Simulation summary

At the HISS level, AcLuTe3 (space group Cmcm) shows a volume of 34 Å³ per atom. At the PET-OMat-S (machine-learned potential) level, orthorhombic Al3P2Sb (space group #44) shows a volume of 24 Å³ per atom. According to LDA, TiSe2 (space group P63mc) has a volume of 21 Å³ per atom. Measurements on TiSe2 (P-3m1) find a volume of 21.80 Å³/atom (diffraction). At the SevenNet-l3i5 (machine-learned potential) level, calcium metagermanate perovskite (space group #62) (-0.5% uniaxial strain parallel to [001]) shows a volume of 11 Å³ per atom. Experimentally, unstrained CaGeO3 (Pnma) has a volume of 10.32 Å³/atom (diffraction). According to PBEsol, Ba2SrO3 (space group Immm) (-3% uniaxial strain along [010]) has a volume of 19 Å³ per atom. According to r2SCAN, Pt2Mo-type VNi2 (-2.4% (001) biaxial strain) has a volume of 11 Å³ per atom. Experiment gives unstrained VNi2 (Immm) a volume of 11.57 Å³/atom (diffraction). At the r2SCAN level, BeMg2Zn2Te5 (space group R3m) (-2.4% uniaxial strain along [1-100]) shows a volume of 29 Å³ per atom. According to MACE-MPA-0 (machine-learned potential), tetragonal V2PdGa (space group #123) has a volume of 14 Å³ per atom. According to optB88-vdW, monoclinic Ge3PbC4 (space group #6) has a volume of 16 Å³ per atom. According to OFR2, tetragonal Y2ScAg (space group #99) has a volume of 26 Å³ per atom. At the HSE06 level, tetragonal LaPtAs (space group #109) (+3% (110) biaxial strain) shows a volume of 23 Å³ per atom. According to r2SCAN, InAl3PSb3 (space group Pmm2) has a volume of 28 Å³ per atom. According to rMS-RPBEl, B11 TiAu (space group #129) (+2.4% uniaxial strain parallel to [001]) has a volume of 17 Å³ per atom. Measurements on unstrained TiAu (Pm-3m) find a volume of 17.23 Å³/atom (diffraction). At the LDA level, orthorhombic InGa2N2As (space group #44) shows a volume of 16 Å³ per atom. At the optB86b-vdW level, Ga3AlP4 (space group P3m1) shows a volume of 21 Å³ per atom. According to PET-MAD-S 1.6 (machine-learned potential), cubic Zr4PdPt3Ge4 (space group #215) has a volume of 20 Å³ per atom.